DFT results

| Formula | Space group | Case | Functional | Atomic volume [Å³/atom] | lab value |
|---|---|---|---|---|---|
| Zn0.125Mg0.875V2O4 | #88 | substitutionally disordered alloy | r²SCAN+U | 11 | - |
| TaZr2C2 | #15 | - | r²SCAN | 15 | - |
| Zn2Ba2F9 | #62 | - | r²SCAN | 14 | - |
| BiGa | #129 | - | r²SCAN+rVV10 | 28 | - |
| GdNi0.25Fe0.75O3 | #62 | substitutionally disordered alloy | r²SCAN+U | 11 | - |
| WCsH2Cl8 | #2 | - | r²SCAN+U+rVV10 | 25 | - |
| Fe0.75Sn0.25Pt3 | #221 | substitutionally disordered alloy | r²SCAN | 15 | - |
| In0.933Bi0.067N | P63mc | random alloy | r²SCAN | 16 | - |
| Zn0.5Mn0.5V2O4 | I41/a | random alloy | r²SCAN+U | 11 | - |
| Ni0.25Mg0.75O | #225 | substitutionally disordered alloy | r²SCAN+U | 9 | - |
| VIrSe4 | #8 | - | r²SCAN+rVV10 | 21 | - |
| ZrTe0.75S2.25 | #11 | substitutionally disordered alloy | r²SCAN+rVV10 | 24 | - |
| YScSi2O7 | #12 | substitutionally disordered alloy | r²SCAN | 12 | - |
| Mn4ZnO8 | #166 | - | r²SCAN | 11 | - |
| LaLu0.875Sc0.125O3 | Pnma | random alloy | r²SCAN | 14 | - |
| V2O2BrCl | #25 | - | r²SCAN+U+rVV10 | 17 | - |
| Cu10Sn3 | P63/m | - | r²SCAN | 14 | volume 14.02 Å³/atom (diffraction) |
| SnNa2Br6 | #162 | - | r²SCAN+rVV10 | 31 | - |
| Bi2MnTe4 | R-3m | - | r²SCAN+rVV10 | 32 | volume 31.69 Å³/atom (diffraction) |
| Rh5Ti3 | #55 | - | r²SCAN | 14 | volume 14.24 Å³/atom (diffraction) |
| SrZr0.375Hf0.625O3 | #62 | substitutionally disordered alloy | r²SCAN | 14 | - |
| CuAl0.25Ga0.75Se2 | #122 | substitutionally disordered alloy | r²SCAN | 22 | - |
| Pt3In0.75Zr0.25 | #221 | substitutionally disordered alloy | r²SCAN | 16 | - |
| Sc2Ge0.7Si1.3O7 | #12 | substitutionally disordered alloy | r²SCAN | 12 | - |